DFT results

MACE-MPA-0 (machine-learned potential) run on Zn3CS [Pmmm, orthorhombic] (remark: doubtful: it relaxed to a cell whose proportions differ from the given one's by over 8%) finished: Voigt–Reuss–Hill shear modulus = 22.73 GPa, polycrystalline Young's modulus (Hill) = 59.73 GPa
PET-OMat-S (machine-learned potential) run on TaRuCoTi [P4mm] finished: Voigt–Reuss–Hill shear modulus = 75.05 GPa, polycrystalline Young's modulus (Hill) = 200.3 GPa, elastic modulus C11 = 302.2 GPa, elastic modulus C12 = 132.7 GPa, elastic modulus C13 = 165.3 GPa, elastic modulus C33 = 285.3 GPa
vdW-DF-C09 run on beta-Li3Sb, lattice parameters set to Li3Bi values finished: Voigt–Reuss–Hill shear modulus = 23.31 GPa, polycrystalline Young's modulus (Hill) = 53.45 GPa, elastic modulus C11 = 36.58 GPa, elastic modulus C12 = 19.50 GPa, elastic modulus C44 = 44.40 GPa
PBE run on cubic CaTiO3 finished: Voigt–Reuss–Hill shear modulus = 103.9 GPa, polycrystalline Young's modulus (Hill) = 260.5 GPa, elastic modulus C11 = 332.6 GPa, elastic modulus C12 = 97.86 GPa, elastic modulus C44 = 95.81 GPa [experiment: CaTiO3 (Pnma): shear modulus = 105.5 GPa (polycrystal, pulse-echo ultrasonics)]